Q: What does PBE give for a (010)-oriented surface of monoclinic Au3In2Bi (#12) (film thickness 10.8 Å)?
A: The near-Fermi-level density of states (DOS, window half-width ≈ 0.2 eV) is 0.368 states/eV per atom.

Task: estimate the WC result for an ultrathin sheet of Fe8S4Te3Se.
Answer: near-Fermi-level density of states (DOS, window half-width ≈ 0.4 eV) 0.740 states/eV per atom

Q: What does PBEsol give for a (11-20)-oriented surface of rhombohedral WTiC2 (#166) (film thickness 7.6 Å)?
A: The vacuum work function is 4.20 eV.

Q: What does PBE give for the (11-20) surface of Ga2AlPSb2 (P3m1) (8.4 Å film)?
A: The E_vac − E_VBM is 4.72 eV.

Task: estimate the PBE result for Ti substituting for Hf in HfZrMo4 (F-43m) (1 in 4).
Answer: substitution energy 0.56 eV

Q: What does PBEsol give for a (010)-oriented surface of β-cesium chromium trichloride (film thickness 10.7 Å) (remark: not the ground state)?
A: The mean nearest-neighbour distance is 2.578 Å, the slab thickness between the outermost nuclei is 10.30 Å and the shortest interatomic distance is 2.344 Å.

Q: What does PET-MAD-S 1.6 (machine-learned potential) give for monoclinic Ag2Ga2Se3S (#5)?
A: The enthalpy of mixing ΔH_mix from the I-42d end members AgGaS2 and AgGaSe2 is 2.284 meV per atom.

Q: What does r²SCAN give for a (100)-oriented surface of tetragonal CoPdGe (#129) (film thickness 7.1 Å)?
A: The net magnetization is 0.43 μ_B/atom.

Task: estimate the HSE06 result for the (110) surface of Sc2GaAlN4 (P4/mmm) (10.8 Å film).
Answer: EA 2.86 eV

Q: What does r²SCAN give for Zn4Se2STe (Pmm2) (remark: doubtful)?
A: The orientationally averaged effective hole mass (harmonic average) is 0.454 m_0.

Task: estimate the rVV10 result for an ultrathin sheet of orthorhombic germanium monosulfide (#62) (1-layer slab).
Answer: E_vac − E_VBM 5.13 eV
Experiment gives GeS (orthorhombic layered, Pnma) an ionisation energy of 5.74 eV (XPS).

Task: estimate the PBEsol result for rhombohedral InGa2Al2As5 (#160) (remark: doubtful: the gap is so narrow that the bands may be inverted).
Answer: average electron effective mass 0.03 m_0

Task: estimate the PBEsol result for a (0001)-oriented film of HfSn2 (approx. thickness 13 Å, Sb instead of the outermost Sn).
Answer: near-Fermi-level density of states (DOS, window half-width ≈ 0.2 eV) 0.685 states/eV per atom

Task: estimate the r2SCAN+D3(BJ) result for andalusite (Al2SiO5).
Answer: computed widest band gap in the vicinity of the Fermi level 5.658 eV and computed HOMO-LUMO energy gap ΔE_HL 5.658 eV
In the lab, it shows a band gap of 9.2 eV (andalusite, 300 K, normal-incidence specular reflectance).

Task: estimate the LDA result for orthorhombic titania (#65) ((110) biaxial strain, ε_∥ = +3%).
Answer: unit-cell edge length a 6.350 Å, unit-cell edge length b 6.634 Å and c lattice constant 3.011 Å

Task: estimate the AM05 result for a (100)-oriented surface of tetragonal Sc3InN4 (#139) (film thickness 11.3 Å).
Answer: EA 2.53 eV

Q: What does PBE give for triclinic ScAlBr2Cl4 (#2)?
A: The orientationally averaged effective hole mass (harmonic average) is 1.131 m_0 and the enthalpy of mixing ΔH_mix from the R-3 end members ScAlCl6 and ScAlBr6 is 8.833 meV per atom.

Task: estimate the PET-MAD-S 1.6 (machine-learned potential) result for a (001)-oriented surface of C54 titanium disilicide (film thickness 8.6 Å).
Answer: surface formation energy 1.95 J m-2

Q: What does PBEsol give for a (111)-oriented surface of cubic NiAg3 (#221) (film thickness 11.3 Å)?
A: The surface formation energy is 1.17 J m-2.

Q: What does PBE give for B_{P}^{0} in zincblende boron phosphide (54-atom supercell, P-rich conditions) (remark: doubtful)?
A: The defect formation energy is 4.07 eV.

Q: What does rev-vdW-DF2 give for an ultrathin sheet of orthorhombic boron nitride (#42) (N = 4 layers)?
A: The average electron effective mass is 0.42 m_0.

Task: estimate the RPBE result for a sheet of HfPtS2Te2 (Pm) (1 layer) (remark: doubtful: it includes the strain energy of another functional's geometry).
Answer: formation enthalpy -0.68 eV per atom

Task: estimate the PBEsol result for a (010)-oriented surface of orthorhombic Zn5S2Se2Te (#44) (film thickness 4.0 Å).
Answer: mean nearest-neighbour distance 2.324 Å, slab thickness between the outermost nuclei 3.496 Å and shortest interatomic distance 2.226 Å

Q: What does PBE give for the (001) surface of IrCo4 (C2/m) (10.7 Å film)?
A: The mean nearest-neighbour distance is 2.466 Å, the slab thickness between the outermost nuclei is 9.554 Å and the shortest interatomic distance is 2.446 Å.